DFT-r2SCAN run on Y₄Pt₃Si in Pmm2, #25 finished: volume = 22.3 Å³ per atom
r2SCAN+rVV10 run on LiNdS₂ in P2₁/c, #14 finished: density = 4.37 g/cm³, energy above competing phases = 7 meV/atom
DFT-PBEsol run on ScZr₂Sb in P4₂/mmc, #131, (201) slab finished: work function = 3.74 eV
DFT-r2SCAN run on Ni5Ge3 in C2/c, (021) surface, no spin finished: surface energy = 1.55 J/m²
r2SCAN+U run on Ba₇CaTi₂₀O₃₆ in P1, #1 finished: formation energy = -3.08 eV per atom
r2SCAN+U run on ZnNi₇B₁₆O₃₂ in C2, #5 finished: volume = 7.7 Å³ per atom
r2SCAN+rVV10 run on K₂HfSe₃ in C2/m, #12, neutral Se vacancy finished: change of the net moment by a vacancy = 0.00 μB
DFT-r2SCAN run on rock-salt HfC in Fm3̄m, #225 finished: elongation of the equilibrium shape = 1, flatness of the equilibrium shape = 1, share of the equilibrium shape on its main form of face = 100 %, mean surface energy of the equilibrium shape = 1.861 J/m², formation energy of a 5 nm particle = -0.870 eV per atom, sphericity of the equilibrium shape = 0.81 [measured: HfC (phase not stated): mean surface energy 2.13 J/m² (1723 K, multiphase equilibrium)]
r2SCAN+rVV10 run on Cs2PdAuBr6 in I4/mmm finished: net magnetic moment = 0.00 μB per atom
r2SCAN+rVV10 run on Co6C13O12S2 in Cc finished: bulk modulus = 11 GPa
DFT-r2SCAN run on Pd₂As in Cmc2₁, #36 finished: volume = 15.7 Å³ per atom [measured: volume 14.98 Å³/atom (diffraction)]
r2SCAN+rVV10 run on In₃BiTe in P2₁/m, #11 finished: shear modulus = 16 GPa, Young's modulus = 39 GPa
DFT-r2SCAN run on Cu₂HgSnSe₃S in Cm, #8 finished: formation energy = -0.34 eV per atom
DFT-HSE06 run on K₃Tl(TeO₃)₂ in P3, #143 finished: theoretical least direct gap = 3.89 eV
the study of doping limits (r2SCAN, against HSE06's band edges) run on MgAl2O4 spinel in Fd-3m finished: n-type doping limit below the conduction-band bottom = 1.14 eV, p-type doping limit above the valence-band top = 2.44 eV
r2SCAN+rVV10 run on BaSn2P2 in P42mc finished: shear modulus = 20 GPa, Young's modulus = 52 GPa
the study of a defect (r2SCAN, along one configuration coordinate) run on MgCdSi₂As₄ in I4̄, #82, Co replacing Si finished: width of the defect's emission band at half its height, at 300 K = 0.17 eV
DFT-r2SCAN run on Zr₂TcTl in Fm3̄m, #225 finished: net magnetic moment = 0.00 μB per atom
DFT-r2SCAN run on ScRuP in Pnma, #62, (101) slab finished: work function = 3.26 eV
DFT-HSE06 run on Ba₂MoO₅ in P1, #1 finished: theoretical least direct gap = 4.05 eV, theoretical band gap with spin-orbit coupling = 3.90 eV, density = 4.77 g/cm³, energy above competing phases = 36 meV/atom
DFT-r2SCAN run on BaSi(PO₄)₂ in C2/m, #12 finished: density = 3.93 g/cm³, energy above competing phases = -19 meV/atom, cohesive energy = 5.85 eV/atom
DFT-r2SCAN run on ZnP₂ in P4₁2₁2, #92 finished: bulk modulus = 77 GPa [measured: bulk modulus 63.6 GPa (by ultrasound, on a single crystal)]
DFT-r2SCAN run on HfZrO in P3m1, #156 finished: bulk modulus = 180 GPa
DFT-r2SCAN run on B20 MnSi in P213, (100) surface finished: adsorption energy of H by r2SCAN = -0.32 eV, adsorption energy of S by r2SCAN = -1.49 eV, adsorption energy of H less that of S by r2SCAN = 1.17 eV